DFT results

When NiIrZnIn (F-43m, #216) is calculated with r2SCAN, the ε2^inter(3 eV) is 8.8 and the ε2^inter(5 eV) is 10. We ran r2SCAN on CaNi2Sn (R-3m, #166) and found that its real relative permittivity (n² − k²) at 633 nm is 0.48 and its imaginary part of the relative permittivity at 633 nm is 8.5. When FrBi(SeO4)2 (R-3, #148) is calculated with r2SCAN, the Bi 6s orbital occupancy per atom is 1.9, the mean energy of the filled bismuth 6s states measured from the valence band edge is -7.74 eV, the Bi 6p orbital occupancy per atom is 1.1, the mean energy of the filled bismuth 6p states measured from the valence band edge is -4.42 eV, the Se 4p orbital occupancy per atom is 1.4 and the mean energy of the filled selenium 4p states measured from the valence band edge is -5.42 eV. When HfZrTiNi3PdAs4 (Pm) is calculated with r2SCAN, the mean Bader charge on hafnium atoms is 1.71 e, the mean Bader charge on zirconium atoms is 1.61 e, the mean Bader charge on titanium atoms is 1.43 e, the mean Bader charge on nickel atoms is -0.19 e, the mean Bader charge on palladium atoms is -0.59 e and the mean Bader charge on arsenic atoms is -0.90 e. We ran r2SCAN on Ca4Cd3In (I4/mmm, #139) and found that its reflectance at 450 nm is 59 %, its reflectance at 550 nm is 53 %, its reflectance at 633 nm is 46 % and its reflectance at 650 nm is 48 %. When Na2Mg(SO4)2·4H2O (P2_1/c, #14) is calculated with r2SCAN, the volume per atom is 10 A^3/atom. Measurements on it find a volume of 9.98 Å³/atom (diffraction). When AcAl2CrO6 (C2/c, #15) is calculated with r²SCAN+U, the Curie temperature (Tc) is 6.2 K, the molecular-field ordering temperature is 17 K, the Curie–Weiss temperature is 17 K, the magnon bandwidth is 5.9 meV, the quadratic spin-wave dispersion coefficient is 4.0 meV Å² and the exchange stiffness is 0.04 pJ/m. We ran r2SCAN on ScCuIn5 (P4/mmm, #123) and found that its volume per atom is 22 A^3/atom.